Calculated properties

compound	symmetry	system	theory	remark	average volume per atom [A^3/atom]	measured
Rh3PtNi2Al6	P4mm	-1.5% biaxial strain parallel to (001)	AM05	-	12.8	-
InGa4As5	I-4	-	WC	-	23.9	-
BaAlSiH	P3m1	+1% biaxial strain parallel to (10-10)	DFT (PBE)	-	21.4	-
Ca4BiNbS8	C2/m	-	DFT (PBE)	-	25.6	-
SrHg2Si2	Imm2	-2.4% biaxial strain in the (001) plane	SevenNet-l3i5 (machine-learned potential)	-	22.8	-
W3Cr3Ga2	Pmm2	-	PET-OMat-S (machine-learned potential)	-	14.1	-
Sb2SeTe2	R3m	under uniaxial strain of +0.5% in the [1-100] direction	PET-MAD-S 1.6+D3(BJ) (machine-learned potential)	-	30.7	unstrained Sb2SeTe2 (R-3m): volume 30.32 Å³/atom (302 K, diffraction)
Ag2ZnHgAs2S6	P1	-	DFT-LDA	-	20.1	-
BFO (BiFeO3)	R3c	ferromagnetic	DFT (PBEsol)	-	11.5	BiFeO3 (R3c): volume 12.40 Å³/atom (10 K, diffraction)
ordered Ge0.25Si0.75	Cm	under uniaxial strain of +1.5% in the [100] direction	Tersoff (force field)	-	20.8	-
YSc2InN4	I-4m2	-2% uniaxial strain along [001]	DFT-LDA	-	12.0	-
KLaTi2O6	Amm2	+1% biaxial strain parallel to (001)	DFT (PBEsol)	-	11.9	-
Zr2Fe3Ge	P63/mmc	-2.4% biaxial strain in the (0001) plane	CHGNet 0.3.0 (machine-learned potential)	-	14.7	-
rock-salt TaC	Fm-3m	-1% uniaxial strain along [111]	PET-MAD-S 1.6 (machine-learned potential)	-	11.1	unstrained TaC (Fm-3m): volume 11.04 Å³/atom (diffraction)
Zn5S3Se2	Cm	+3% uniaxial strain along [001]	Stillinger-Weber (force field)	-	21.3	-
Li6CSe	P-6m2	-	DFT (PBEsol)	doubtful	13.0	-